{"formula": "GeTe", "sg": "P6_3mc, hexagonal", "xc": "HSE06@PBE", "calculated direct gap Eg,dir [eV]": 1.632}
{"formula": "In4GaAl2P7", "sg": "R3m, rhombohedral", "case": "-1.5% [11-20] uniaxial strain", "xc": "PBE", "CBM effective mass [mₑ]": 0.10}
{"formula": "Re3B", "sg": "Cmcm, orthorhombic", "case": "at 9 gigapascals", "xc": "PBE", "electronic DOS in a window of about ±0.2 eV centered on the Fermi energy [states/eV per atom]": 0.544}
{"formula": "CrFe2Co", "sg": "I4/mmm", "xc": "MACE-MPA-0 (machine-learned potential)", "heat of formation [eV atom⁻¹]": 0.1}
{"formula": "full-Heusler Co2CrGa", "xc": "LDA", "volume per atom [Å³/atom]": 11, "experiment": "volume 12.23 Å³/atom (diffraction)"}
{"formula": "theta-Al2O3", "case": "-1% (001) biaxial strain", "xc": "PBEsol", "volume per atom [Å³/atom]": 9, "experiment": "unstrained Al2O3 (C2/m): volume 9.37 Å³/atom (diffraction)"}
{"formula": "AlAs", "case": "at 2 gigapascals", "xc": "PBEsol", "mean electronic dielectric constant ε∞": 9.419, "experiment": "AlAs (F-43m) at ambient pressure: electronic permittivity 8.16 (300 K)"}
{"formula": "rutile VO2", "sg": "P4_2/mnm, tetragonal", "case": "alternating spin-up and spin-down (101) planes", "xc": "PBEsol", "electronic DOS in a window of about ±0.4 eV centered on the Fermi energy [states/eV per atom]": 0.750, "maximum local spin moment [μB]": 0.000, "total energy referenced to the ferromagnetically initialised calculation [meV per V atom]": 43.91}
{"formula": "InGa2N3", "sg": "P3m1", "case": "-2.4% uniaxial strain along [1-100]", "xc": "MACE-MPA-0 (machine-learned potential)", "volume per atom [Å³/atom]": 13}
{"formula": "TaNb2P3", "sg": "Cm", "xc": "MACE-MPA-0+D3(BJ) (machine-learned potential)", "bulk modulus [GPa]": 263}
{"formula": "NbMnCo3Cu3", "sg": "P-4m2, tetragonal", "xc": "SevenNet-l3i5 (machine-learned potential)", "heat of formation [eV atom⁻¹]": 0.0}
{"formula": "NaH", "sg": "Fm-3m, cubic", "case": "+2% (001) biaxial strain", "xc": "GW (G₀W₀@PBEsol)", "calculated Eg [eV]": 5.9}
{"formula": "Cu4TiS4", "sg": "I-42m, tetragonal", "xc": "PET-OMAD-S+D3(BJ) (machine-learned potential)", "volume per atom [Å³/atom]": 16}
{"formula": "VNbC2", "sg": "P4/mmm, tetragonal", "case": "constrained to the TaNbC2 lattice", "xc": "PET-MAD-S 1.6 (machine-learned potential)", "c44 [GPa]": 102.9, "Voigt-Reuss-Hill Poisson ratio ν_VRH": 0.268, "vL (polycrystal) [km/s]": 8.004, "polycrystalline transverse sound velocity [km/s]": 4.504, "Debye temperature from elastic constants [K]": 666.7}
{"formula": "Ac2ZnPb", "sg": "Fm-3m, cubic", "xc": "r²SCAN", "bulk modulus [GPa]": 45}
{"formula": "Fe2PtPd", "sg": "Cmmm, orthorhombic", "xc": "PET-OMat-S (machine-learned potential)", "volume per atom [Å³/atom]": 14}
{"formula": "GaAl2PAs2", "sg": "P3m1, trigonal", "xc": "PBE", "remark": "doubtful", "mean electronic dielectric constant ε∞": 10.26, "zero-frequency electronic refractive index (directional average)": 3.202}
{"formula": "PbMnCl2I2", "case": "atomically thin sheet, in-plane εxx = εyy = +1.2%", "xc": "PBEsol", "electron affinity χ [eV]": 4.1}
{"formula": "Cs2TaNbO6", "sg": "Pmm2, orthorhombic", "case": "-3.6% (001) biaxial strain", "xc": "rSCAN", "calculated direct gap Eg,dir [eV]": 2.767}
{"formula": "Ag3NbSe4", "sg": "P-43m, cubic", "xc": "PBE", "min. optical phonon freq. at Γ (imag. as negative) [1/cm]": 40.71, "mean electronic dielectric constant ε∞": 5.577}
{"formula": "SnSi7", "sg": "P-4m2", "case": "on the lattice of GeSi7", "xc": "GFN1-xTB (tight binding)", "bulk modulus [GPa]": 100}
{"formula": "ReCu2Cl6", "sg": "R-3, rhombohedral", "xc": "rVV10", "remark": "not the ground state", "calculated Eg [eV]": 0.4}
{"formula": "CrPtO2", "sg": "C2/m, monoclinic", "case": "-2% (010) biaxial strain", "xc": "PBEsol", "unit cell dimension a [Å]": 4.737, "lattice parameter b [Å]": 2.967, "c-axis lattice parameter [Å]": 6.177, "density ρ [g cm⁻³]": 11.00, "average nearest-neighbor distance [Å]": 1.943, "minimum first-shell coordination distance d_min of O [Å]": 1.933}
{"formula": "Sn3Ge2SiN8", "sg": "Pm", "case": "+2% biaxial strain in the (001) plane", "xc": "PET-OMat-S (machine-learned potential)", "volume per atom [Å³/atom]": 15}